Simulation summary

crystal  space group  method  bulk modulus [GPa]  experiment
V2O5·3H2O  C2  r2SCAN+rVV10  41  -
NiSi  Pmmn  r2SCAN  186  bulk modulus = 162 GPa (powder, 300 K, diamond anvil cell XRD to 44 GPa)
CsScTe2  I4/mcm  r2SCAN+rVV10  19  -
TlFe(CO3)(SeO3)  R3  r2SCAN+U+rVV10  47  -